Simulation summary

| formula | symmetry | system | theory | isotropic aggregate VP [km s⁻¹] | shear sound speed (polycrystalline) [km s⁻¹] | θD^el [K] | measured |
|---|---|---|---|---|---|---|---|
| B2 RuAl | Pm-3m | at 3 GPa | PET-OMAD-S (machine-learned potential) | 6.587 | 3.553 | 502.6 | - |
| MgAgBi | #216 | - | PET-OMAD-S (machine-learned potential) | 3.050 | 1.364 | 158.1 | - |
| rock-salt quicklime | #225 | - | DFT (PBE) | 7.876 | 4.743 | 646.4 | longitudinal speed of sound 8.211 km/s (rock salt, 298 K, Hill average of single-crystal constants, pulse ultrasonics), transverse speed of sound 4.928 km/s (rock salt, 298 K, Hill average of single-crystal constants, pulse ultrasonics), Debye temperature 654 K (lime, polycrystal, 298 K, from elastic constants, 98% dense) |
| GeSiC2 | R3m | +0.8% biaxial strain in the (0001) plane | DFT (PBEsol) | 9.102 | 5.750 | 829.1 | - |
| delta-titanium mononitride | - | at 7.5 GPa | PET-OMAD-S (machine-learned potential) | 9.554 | 5.464 | 867.5 | TiN (Fm-3m) at ambient pressure: longitudinal speed of sound 9.4 km/s (Brillouin scattering), transverse speed of sound 5.72 km/s (Brillouin scattering); TiN (rock-salt (B1), Fm-3m) at ambient pressure: Debye temperature 636 K |
| rock-salt yttrium monosulfide | - | - | PET-OMAD-S (machine-learned potential) | 5.519 | 2.870 | 350.5 | longitudinal speed of sound 5.79 km/s (from the elastic constants, on a single crystal), transverse speed of sound 3.181 km/s (single crystal, isotropic average of ultrasonic single-crystal elastic constants), Debye temperature 387 K (NaCl structure, from elastic constants) |
| zinc-blende cadmium sulphide | - | at 2 GPa | PET-OMAD-S (machine-learned potential) | 4.219 | 1.734 | 202.6 | CdS (hexagonal, class 6mm, P63mc) at ambient pressure: transverse speed of sound 1800 m/s (piezoelectrically stiffened shear mode v4D); CdS (wurtzite, P63mc) at ambient pressure: longitudinal speed of sound 4.24 km/s, Debye temperature 219 K (0 K) |
| clausthalite (lead(II) selenide) | - | at 8 GPa | PET-OMAD-S (machine-learned potential) | 3.549 | 1.655 | 189.4 | PbSe (Fm-3m) at ambient pressure: longitudinal speed of sound 3200 m/s, or 3.2 km/s (300 K, ultrasonic pulse-echo), Debye temperature 138 K (200 K, calorimetric); PbSe (NaCl type, Fm-3m) at ambient pressure: transverse speed of sound 1760 m/s |
| B₄As₃N | #215 | - | PET-OMAD-S (machine-learned potential) | 8.316 | 5.151 | 750.2 | - |
| Si₃C₅ | #215 | - | PET-OMAD-S (machine-learned potential) | 12.82 | 8.373 | 1307 | - |
| ZrZn | #221 | - | PET-OMAD-S (machine-learned potential) | 4.634 | 2.168 | 278.2 | - |
| MgAgAs-type ScAuSn | - | - | DFT (PBEsol) | 4.303 | 2.333 | 276.4 | - |
| B3 beryllium telluride | - | - | DFT-LDA | 4.817 | 2.870 | 340.4 | - |
| half-Heusler hafnium nickel tin | - | - | DFT (PBEsol) | 4.853 | 2.801 | 351.3 | - |
| zinc(II) oxide | #216 | -3% biaxial strain in the (111) plane | DFT (PBEsol) | 5.983 | 2.428 | 363.8 | unstrained ZnO (hexagonal, point group 6mm, P63mc): longitudinal speed of sound 6400 m/s, or 6.4 km/s (single crystal, extensional mode); unstrained ZnO (zincite, P63mc): transverse speed of sound 2.95 km/s, Debye temperature 410 K (polycrystal, 298 K, from elastic constants, 99% dense) |
| HfMg₂B₆ | #166 | - | DFT (PBEsol) | 8.399 | 5.270 | 812.9 | - |
| GaAlN₂ | #166 | +2% biaxial strain in the (11-20) plane | DFT (PBEsol) | 8.643 | 5.250 | 825.4 | - |
| pyrite-type gold diantimonide | - | at 8 GPa | PET-OMAD-S (machine-learned potential) | 3.874 | 1.625 | 192.8 | AuSb2 (Pa-3) at ambient pressure: Debye temperature 152 K (from 197Au recoil-free fraction, Mössbauer recoil-free fraction) |
| antifluorite rubidium selenide | #225 | +2.4% biaxial strain in the (001) plane | DFT (PBEsol) | 2.652 | 1.465 | 138.6 | - |
| rock-salt SnSb | Fm-3m | - | PET-OMAD-S (machine-learned potential) | 3.579 | 1.956 | 213.5 | SnSb (rhombohedral, incommensurately modulated superlattice, R-3m): Debye temperature 208 K (calorimetric, specific heat) |
| MgZnO2 | P4/mmm | +1.2% biaxial strain in the (001) plane | DFT (PBEsol) | 7.390 | 4.188 | 650.7 | - |
| GaAlO₃ | #160 | +0.5% biaxial strain in the (0001) plane | PBE+D3(BJ) | 5.919 | 3.066 | 468.6 | - |
| TaMo | #221 | - | DFT (PBEsol) | 5.107 | 2.514 | 331.3 | - |
| L12 Ni3Ge | Pm-3m | - | DFT (PBEsol) | 6.085 | 3.233 | 484.3 | - |
| L12 Pd3Ti | Pm-3m | - | PET-OMAD-S (machine-learned potential) | 5.488 | 3.028 | 412.4 | - |
| δ′-LiAl3 | Pm-3m | - | PET-OMAD-S (machine-learned potential) | 7.115 | 4.285 | 560.0 | - |
| antifluorite sodium selenide | #225 | +1% biaxial strain in the (110) plane | DFT (PBEsol) | 4.078 | 2.386 | 264.8 | - |
| GeC7 | P-43m | - | PET-OMAD-S (machine-learned potential) | 12.54 | 8.080 | 1376 | - |
| beta-lithium antimonide | - | -0.8% uniaxial strain along [110] | DFT (PBEsol) | 4.538 | 2.837 | 361.8 | - |
| Ti₂CN | #123 | - | DFT (PBEsol) | 10.38 | 6.334 | 981.0 | - |
| NbMo | #221 | 1 + 1 superlattice | r2SCAN meta-GGA | 5.906 | 2.870 | 375.8 | Nb0.5Mo0.5 (alloy, bcc, Im-3m): Debye temperature 380 K (calorimetric) |
| half-Heusler yttrium platinum bismuthide | - | - | DFT (PBEsol) | 3.787 | 2.022 | 231.6 | Debye temperature 222 K (single crystal, calorimetric, relaxation calorimetry) |